Task: estimate the PBEsol result for InZnY2 (P4/mmm) (uniaxial [001] strain of +2.4%, laterally clamped) (remark: without LO-TO splitting).
Answer: highest-frequency Γ mode without LO–TO splitting 145 cm^-1

Task: estimate the PBEsol result for Ga3NiY3Si2 (P-62m) (remark: without LO-TO splitting).
Answer: highest-frequency Γ mode without LO–TO splitting 325 cm^-1

Q: What does PET-OMat-S (machine-learned potential) give for CuAu2Mo (P4/mmm) (remark: without LO-TO splitting)?
A: The highest-frequency Γ mode without LO–TO splitting is 186 cm^-1.

Q: What does r2SCAN give for 3C-RuBaO3 (remark: doubtful; without LO-TO splitting)?
A: The highest-frequency Γ mode without LO–TO splitting is 467 cm^-1.
As measured, RuBaO3 (9-layer polytype, R-3m) has a highest zone-centre phonon of 625 cm⁻¹ (single crystal, 300 K, Raman scattering).

Q: What does PBEsol give for SnIn2S (I-42d) (remark: without LO-TO splitting)?
A: The highest-frequency Γ mode without LO–TO splitting is 227 cm^-1.

Q: What does PBEsol give for AlCo2Si2 (P-3m1) (+1.5% equibiaxial strain in (10-10), other strain components zero) (remark: without LO-TO splitting)?
A: The highest-frequency Γ mode without LO–TO splitting is 405 cm^-1.

Q: What does PET-OMat-S+D3(BJ) (machine-learned potential) give for Al3PAsSb (Cm) ([010]–[001] shear strain: +6.75%) (remark: without LO-TO splitting)?
A: The highest-frequency Γ mode without LO–TO splitting is 423 cm^-1.

Q: What does r2SCAN give for Zn3Cd3SeTe5 (P3m1) (remark: without LO-TO splitting)?
A: The highest-frequency Γ mode without LO–TO splitting is 218 cm^-1.

Task: estimate the LDA result for SnSrS2 (R-3m) (cell parameters taken from SrPbS2) (remark: without LO-TO splitting).
Answer: highest-frequency Γ mode without LO–TO splitting 238 cm^-1

Task: estimate the MACE-MPA-0 (machine-learned potential) result for InFe2Nb (Fm-3m) (biaxially strained by -1% in the (110) plane) (remark: without LO-TO splitting).
Answer: highest-frequency Γ mode without LO–TO splitting 217 cm^-1

Q: What does PBEsol give for ZnAl2Se4 (I-42m) (-2% biaxial strain in the (110) plane) (remark: without LO-TO splitting)?
A: The highest-frequency Γ mode without LO–TO splitting is 409 cm^-1.

Task: estimate the PBEsol result for NaRb5O2Te (P4/mmm) (remark: without LO-TO splitting).
Answer: highest-frequency Γ mode without LO–TO splitting 412 cm^-1

Task: estimate the MACE-MPA-0+D3(BJ) (machine-learned potential) result for Sn3HfS3Se5 (P3m1) (remark: without LO-TO splitting).
Answer: highest-frequency Γ mode without LO–TO splitting 314 cm^-1

Q: What does HSE06 give for Mg2Zn3S4Te (R3m) (-1.5% biaxial strain in the (0001) plane) (remark: without LO-TO splitting)?
A: The highest-frequency Γ mode without LO–TO splitting is 406 cm^-1.

Q: What does r2SCAN+D3(BJ) give for BaSb2As2O11 (R-3m) (remark: without LO-TO splitting)?
A: The highest-frequency Γ mode without LO–TO splitting is 1071 cm^-1.

Q: What does HSEsol give for Pt2LaMgP2 (P-3m1) (cell parameters taken from MgLaNi2P2) (remark: without LO-TO splitting)?
A: The highest-frequency Γ mode without LO–TO splitting is 391 cm^-1.

Task: estimate the MACE-MPA-0 (machine-learned potential) result for InCu2Pd (P4/mmm) (remark: without LO-TO splitting).
Answer: highest-frequency Γ mode without LO–TO splitting 190 cm^-1

Task: estimate the PBEsol result for Sc4PSe3 (Pm-3m) (+2% equibiaxial strain in (111), other strain components zero) (remark: without LO-TO splitting).
Answer: highest-frequency Γ mode without LO–TO splitting 272 cm^-1

Task: estimate the PET-OMat-S (machine-learned potential) result for NiCr4AgS8 (F-43m) (cell parameters taken from AgCr4NiSe8) (remark: without LO-TO splitting).
Answer: highest-frequency Γ mode without LO–TO splitting 313 cm^-1

Task: estimate the PBEsol result for Fr2MnI2Cl4 (I4/mmm) (-0.5% biaxial strain in the (001) plane) (remark: without LO-TO splitting).
Answer: highest-frequency Γ mode without LO–TO splitting 340 cm^-1

Task: estimate the r2SCAN result for HfZn2O4 (Imma) (remark: without LO-TO splitting).
Answer: highest-frequency Γ mode without LO–TO splitting 680 cm^-1

Task: estimate the MACE-MPA-0 (machine-learned potential) result for Nb3Ta4 (I4/mmm) (remark: without LO-TO splitting).
Answer: highest-frequency Γ mode without LO–TO splitting 183 cm^-1

Q: What does r2SCAN give for AlTi2C (R-3m) (biaxially strained by -0.5% in the (11-20) plane) (remark: without LO-TO splitting)?
A: The highest-frequency Γ mode without LO–TO splitting is 659 cm^-1.

Task: estimate the r2SCAN result for Zn3Be2S3Se2 (R3m) (remark: without LO-TO splitting).
Answer: highest-frequency Γ mode without LO–TO splitting 600 cm^-1